Computed values

1. (100)-oriented ScNbSi surface (space group #129), 9.6 Å thick layer: BLYP work function 2.8 eV
2. (100)-oriented In4SnTe5 surface (space group #139), 8.8 Å thick layer: r²SCAN+D3(BJ)+SOC (remark: doubtful: it includes the strain energy of another functional's geometry) surface energy 0.4 J/m²
3. AlNbCN (space group #156), neutral vacancy on the Nb sublattice (V_Nb) (next to 4 C), supercell of 36 atoms: HISS density of states within about 0.4 eV of the Fermi level 0.228 states/eV per atom
4. SnI2O6F2 (space group #4): r²SCAN+D3(BJ) volume 15 Å³ per atom [lab value: volume 14.82 Å³/atom (293 K, diffraction)]
5. CePt3B (space group Pm-3m): r²SCAN largest spin moment on one atom 0.541 μB
6. FePt4PdP (space group #123), neutral vacancy on the Pd sublattice (V_Pd), supercell of 28 atoms: GGA-PBEsol (remark: not the ground state) density of states within about 0.4 eV of the Fermi level 0.656 states/eV per atom, spin polarisation near the Fermi level -50.04 %, net spin moment of the cell 17.54 μB, largest spin moment on one atom 3.370 μB
7. GdSi (space group Pnma): HISS density of states within about 0.2 eV of the Fermi level 0.496 states/eV per atom, spin polarisation near the Fermi level -26.36 %, largest spin moment on one atom 7.233 μB
8. (100)-oriented Sc5SiSe4 surface (space group #87), 17.1 Å thick layer: GGA-PBEsol surface energy 1.0 J/m²
9. Zr6TiBi2 (space group #157), neutral Zr antisite on the Bi site (Zr_Bi), 27-atom cell, chemical potentials of the pure elements: GGA-PBEsol defect formation energy 2.3 eV
10. CsCaP (space group P4/nmm), neutral P vacancy, 48-atom cell: DD-r²SCANH (remark: doubtful) net spin moment of the cell 1 μB
11. HfCuAl2 (space group #123), Zr atom occupying a Hf lattice site (Zr_Hf), 1/8 substitution: r²SCAN+D3(BJ) substitution energy -0.2 eV
12. (100)-oriented Ga5P2As2Sb surface (space group #5), 8.9 Å thick layer: PBEsol+D3(BJ) electron affinity 3.8 eV
13. BaNb2O6 (space group Pbam), (100) surface, 12.1 Å film: HSEsol calculated smallest direct gap 4.483 eV [lab value: bulk BaNb2O6 (C2221): band gap 3.77 eV (powder, diffuse reflectance)]
14. Pd5Al6 (space group #12), neutral vacancy on the Pd sublattice (V_Pd) (site 1 of 3), supercell of 33 atoms: HSE density of states within about 0.4 eV of the Fermi level 0.243 states/eV per atom
15. RuPt8 (space group I4/mmm), (110) surface, 11.7 Å film: HSE density of states within about 0.2 eV of the Fermi level 1.069 states/eV per atom
16. WAl5 (space group #182), Au atom occupying an Al lattice site (Au_Al) (site 1 of 3), 1/30 substitution: r²SCAN+SOC density of states within about 0.4 eV of the Fermi level 0.266 states/eV per atom
17. ScNi7 (space group P-6m2), Zn substituting for Ni (site 3 of 3), 1 in 21: HSE (remark: doubtful: the run may have ended in a false, metastable or unconverged electronic or spin state) density of states within about 0.4 eV of the Fermi level 0.271 states/eV per atom, spin polarisation near the Fermi level -20.13 %, net spin moment of the cell 11.05 μB, largest spin moment on one atom 1.038 μB
18. GdNbO4 (space group #15), Re atom occupying a Nb lattice site (Re_Nb), 1/4 substitution: GGA-PBEsol lattice constant a 6.983 Å, lattice constant b 11.01 Å, lattice constant c 5.062 Å, mean distance from the doped site to its 4 nearest neighbours 1.888 Å, change in volume per atom -0.558 %
19. CdSn5TeS5 (space group #8): r²SCAN mean electron mass 0.23 electron masses
20. chalcopyrite CuAlS2: PBEsol+D3(BJ) calculated widest gap near the Fermi level 1.740 eV, calculated gap between filled and empty levels 1.740 eV [lab value: band gap 3.5 eV (chalcopyrite, 298 K)]
21. Ca2Au4SO7 (space group #1), closely spaced dopants: r²SCAN+rVV10 calculated widest gap near the Fermi level 1.508 eV, calculated gap between filled and empty levels 1.508 eV
22. PtAuAl4 (space group P4/mmm), neutral Au vacancy, 24-atom cell: HSE density of states within about 0.4 eV of the Fermi level 0.325 states/eV per atom
23. (001)-oriented CoVO4 surface (space group #12), 17.8 Å thick layer: HSE ionization potential 7.5 eV
24. Y2RuNi3P4 (space group #115), As atom occupying a P lattice site (As_P) (site 2 of 3), 1/16 substitution: HSE density of states within about 0.4 eV of the Fermi level 0.295 states/eV per atom
25. Al3AsSb2 (space group #186): MGGAC mean electron mass 0.20 electron masses
26. YSc5C2 (space group #12): r²SCAN+SOC volume 20 Å³ per atom
27. Mn2Fe5Co (space group #156), Zn atom occupying a Mn lattice site (Zn_Mn) (next to 6 Fe and 6 Mn), 12.5% Zn-doped: r²SCAN lattice constant a 2.596 Å, lattice constant c 17.23 Å, change in volume per atom 25.87 %
28. Hf2TiSiO8 (space group #119), In atom occupying a Si lattice site (In_Si), 1/4 substitution: HSE (remark: doubtful: it includes the strain energy of another functional's geometry) substitution energy 8.8 eV
29. Cd4SeSTe2 (space group I-4): SevenNet-l3i5 (machine-learned potential) bulk modulus 40 GPa
30. Ti5In (space group #65): PET-MAD-S 1.6 (machine-learned potential) energy of formation -0.1 eV per atom
31. (100)-oriented TiMoCu surface (space group #129), 7.8 Å thick layer: GGA-PBEsol surface energy 2.8 J/m²
32. Rh3Sn (space group Pm-3m), (111) surface, 6.8 Å film: HSE density of states within about 0.2 eV of the Fermi level 0.312 states/eV per atom